We ran optB86b-vdW on C15 LaRu$_2$ (Fd-3m, no. 227) and found that its heat of formation is -0.1 eV per atom.
We ran vdW-DF3-opt2 on D024 ZrPd3 (P63/mmc) and found that its mean atomic volume is 16 Å³ per atom. Measurements on it find a volume of 15.74 Å³/atom (diffraction).
When Ba4Cu3Ge20 (Pm-3n) is calculated with r2SCAN+rVV10, the lattice parameter a is 10.637 Å. When Ba4Cu3Ge20 (Pm-3n) is measured, a = 10.676 Å (diffraction).
When C54-TiSi$_2$ is calculated with optB86b-vdW, the heat of formation is -0.6 eV per atom. In experiments on it, the formation enthalpy is -42.9 kcal/mol, or -0.62 eV/atom (298 K).
When InTe (Fm-3m, no. 225) is calculated with r2SCAN+D4 (remark: the same as its TO mode, since it is a metal in this method), the LO phonon frequency at Γ is 86.1 cm-1.
When antifluorite Mg$_2$Pb is calculated with PBE+D3, the modulus of elasticity in shear (isotropic) is 25.7 GPa, the orientation-averaged Young's modulus is 63.6 GPa, the aggregate Poisson's ratio is 0.235, the C$_{11}$ is 68.2 GPa, the C$_{12}$ is 26.0 GPa and the C$_{13}$ is 26.0 GPa. Measurements on it find a shear modulus of 28.4 GPa (Voigt average from measured stiffnesses), a Young's modulus of 68.2 GPa, a Poisson's ratio of 0.21, a C11 of 71.7 GPa and a C12 of 22.1 GPa.
When Ca$_2$Ge (Pnma, no. 62) is calculated with PBEsol, the mean atomic volume is 27 Å³ per atom. Experiment gives Ca2Ge (P63mc) a volume of 31.39 Å³/atom (diffraction).
We ran RPBE on B2 ScRu and found that its heat of formation is -0.5 eV per atom. In the lab, it shows a formation enthalpy of -0.4612 eV/atom (powder, direct synthesis calorimetry).
When kagome Fe3Sn2 (R-3m) is calculated with LDA, the mean atomic volume is 15 Å³ per atom.
We ran r2SCAN0 on SrMgSnSe$_4$ (Fdd2, no. 43) and found that its heat of formation is -1.4 eV per atom.
We ran HSEsol on AlB2-type VB$_2$ (P6/mmm, no. 191) and found that its C$_{33}$ is 594 GPa, its C$_{44}$ is 262 GPa and its C$_{66}$ is 323 GPa.
We ran r2SCAN, corrected for spin-orbit coupling on YPtSb (F-43m) and found that its heat of formation is -1.3 eV per atom.
We ran revPBE on HgIn$_2$Te$_4$ (I-42m, no. 121) and found that its modulus of elasticity in shear (isotropic) is 11.0 GPa, its orientation-averaged Young's modulus is 27.4 GPa, its aggregate Poisson's ratio is 0.242, its C$_{11}$ is 28.4 GPa, its C$_{12}$ is 16.7 GPa and its C$_{13}$ is 11.3 GPa. In the lab, it shows a C11 of 43.1 GPa (defect stannite, single crystal, 77 K, ultrasonic), a C12 of 25.4 GPa (defect stannite, single crystal, ultrasonic pulse superposition) and a C13 of 21.8 GPa (defect stannite, single crystal, 77 K or room temperature, ultrasonic pulse superposition).
We ran PBE+D3 on NdB$_6$ (Pm-3m, no. 221) and found that its heat of formation is -0.5 eV per atom. Experimentally, it has a formation enthalpy of -327 kJ/mol (at 298 K).
We ran BEEF-vdW on Ba2CuTeO6 (C2/m, #12) (remark: it relaxed far from the starting structure) and found that its mean atomic volume is 15 Å³ per atom. Experiment gives Ba2CuTeO6 (I4/m) a volume of 13.50 Å³/atom (diffraction).
When Mo3Sb7 (Im-3m) is calculated with rev-vdW-DF2, the compressional wave velocity v$_p$ is 4.66 km s⁻¹, the transverse elastic wave velocity is 2.54 km s⁻¹ and the T$_{Debye}$ is 299 K. Measurements on Mo3Sb7 (Im-3m) find a Debye temperature of 283 K (polycrystal, calorimetric, relaxation calorimetry).
We ran optB86b-vdW on L21 Co$_2$MnGe and found that its magnetic moment is 1.2 μB/atom. Experimentally, it has a saturation moment per atom of 1.246 μB (L21 Heusler, 5 K, SQUID magnetometry).
We ran B3LYP on Y$_2$Fe$_{14}$B (P4$_2$/mnm, no. 136) and found that its mean atomic volume is 14 Å³ per atom. As measured, it has a volume of 13.54 Å³/atom (diffraction).
We ran PBE0 on Rh$_2$VSn (I4/mmm, no. 139) and found that its lattice parameter a is 4.192 Å and its lattice parameter c is 6.933 Å. In the lab, it shows a = 4.062, c = 7.291 Å (tetragonally distorted Heusler).
We ran r2SCANh on Ca2AlTaO6 (P21/c) and found that its static dielectric constant ε$_0$ is 21. Experimentally, Ca(Al0.5Ta0.5)O3 (alloy, perovskite, P21/c) has a static permittivity of 20 (ceramic, microwave frequency).
We ran B3LYP on LiCaAlF$_6$ (LiCAF) and found that its C$_{33}$ is 108 GPa, its C$_{44}$ is 49.3 GPa and its C$_{66}$ is 37.9 GPa.
When Heusler Cu$_2$NiSn is calculated with HSEsol, the magnetic moment is 0.0 μB/atom.
We ran G0W0@r2SCAN on ZrGeTe4 (Cmc21) (on the r2SCAN+rVV10 structure) and found that its calculated band gap E$_g$ is 0.8 eV. Experimentally, it has a band gap of 0.5 eV (photoresponse onset).
We ran PBE+U on FeOCl (Pmmn, no. 59) (remark: in its own antiferromagnetic order) and found that its magnetic moment is 0.0 μB/atom.